BeCd2HgTe4 (Pm) | revPBE (remark: doubtful: the cell isn't fully relaxed) | atomic volume: 33.7 A^3/atom
trigonal Al3 B3 N4 P2 (P3m1) | rev-vdW-DF2 | atomic volume: 13.3 A^3/atom
hexagonal Na2 Se1 (P6₃/mmc) | PBE | atomic volume: 23.5 A^3/atom; vs experiment: Na2 Se1 (Fm-3m): volume = 26.31 Å³/atom (diffraction)
tetragonal ordered Sc₀.₅In₀.₅N (P4/mmm), -0.5% strain applied along the [110] axis | PBEsol | atomic volume: 11.9 A^3/atom
monoclinic Ba2 La1 O6 Ta1 (C2/m), (001)-plane biaxial strain: +2% | PW91 | atomic volume: 16.9 A^3/atom
tetragonal ordered Hf₀.₅Zr₀.₅GeO₄ (I4̄), (001)-plane biaxial strain: -0.75% | SevenNet-0 (machine-learned potential) | atomic volume: 10.6 A^3/atom
tetragonal Ga1 O3 Sc1 (I4/mcm) | MACE-MPA-0 (machine-learned potential) | atomic volume: 12.3 A^3/atom
Na2AgSbO4 (P-6m2) | PBE | atomic volume: 15.5 A^3/atom
Ba2Mn2Sb3Bi (Immm), +3% biaxial strain in the (001) plane | PBE | atomic volume: 32.3 A^3/atom
trigonal C2 Si1 Ti1 (P3m1), -1% strain applied along the [0001] axis | PBE | atomic volume: 11.9 A^3/atom
cubic Mo1 Ti1 (Pm3̄m) | PET-MAD-S 1.6 (machine-learned potential) | atomic volume: 15.8 A^3/atom
SnPbSeTe (P21/m) | PBEsol | atomic volume: 29.7 A^3/atom
rhombohedral B2 N1 P1 (R3m) | LDA | atomic volume: 8.6 A^3/atom
wurtzite AlAs (P63mc) | r2SCAN+D3(BJ)-ATM | atomic volume: 22.6 A^3/atom; vs experiment: AlAs (F-43m): volume = 22.67 Å³/atom (diffraction)
Hf2ZrGeO8 (Pmm2) | PBEsol | atomic volume: 10.7 A^3/atom
cubic ordered Mg₂Sn₀.₅Si₀.₅O₄ (F4̄3m) | PBEsol | atomic volume: 10.4 A^3/atom
rhombohedral Ca1 F6 Pd1 (R3̄), (0001)-plane biaxial strain: -3% | MACE-MPA-0 (machine-learned potential) | atomic volume: 15.7 A^3/atom; vs experiment: unstrained Ca1 F6 Pd1 (R-3): volume = 14.18 Å³/atom (diffraction)
monoclinic Cl2 N2 Nb1 W1 (Cm), (100)-plane biaxial strain: -1.2% | PBE+D3(BJ) | atomic volume: 14.7 A^3/atom
tetragonal As1 Br1 Na1 Y1 (P4/mmm) | optB88-vdW | atomic volume: 25.3 A^3/atom
monoclinic Hf1 Ir1 O8 Ru2 (C2/m), -1.2% strain applied along the [100] axis | MACE-MPA-0 (machine-learned potential) | atomic volume: 11.4 A^3/atom
orthorhombic Bi1 O4 Ta1 (Cmmm) | SevenNet-0 (machine-learned potential) | atomic volume: 14.6 A^3/atom; vs experiment: Bi1 O4 Ta1 (Pnna): volume = 13.72 Å³/atom (diffraction)
trigonal ordered Sn₀.₅Si₀.₅O₂ (P3̄m1) | r²SCAN | atomic volume: 21.8 A^3/atom
Ba2CaCl6 (I4/mmm) | PET-MAD-S 1.6 (machine-learned potential) | atomic volume: 29.8 A^3/atom
tetragonal Cu1 Ga8 Lu2 (P4/mmm) | r²SCAN | atomic volume: 17.6 A^3/atom
tetragonal Hf1 O6 Pb2 Sn1 (P4/mmm) | LDA | atomic volume: 13.5 A^3/atom
BaSrTi2O6 (Fm-3m), -0.75% biaxial strain in the (001) plane | PBE | atomic volume: 12.5 A^3/atom
Ga4P (P-43m) | rev-vdW-DF2 | atomic volume: 20.7 A^3/atom
cubic Eu1 O6 Sr1 Ti2 (Fm3̄m), under 9 GPa pressure | PET-OMat-S (machine-learned potential) | atomic volume: 11.7 A^3/atom
brunogeierite (GeFe₂O₄), under 3 GPa pressure | r²SCAN | atomic volume: 10.3 A^3/atom; vs experiment: GeFe2O4 (Fd-3m) at ambient pressure: volume = 10.63 Å³/atom (diffraction)
hexagonal Al4 N3 P1 (P6̄m2) | PBE+D3(BJ) | atomic volume: 13.3 A^3/atom
monoclinic Au1 Cu3 Sn4 (P2/m), under 1.5 GPa pressure | PET-OMAD-S (machine-learned potential) | atomic volume: 19.0 A^3/atom
monoclinic C4 Nb1 Ta2 Ti1 (P2/m) | PBE | atomic volume: 11.0 A^3/atom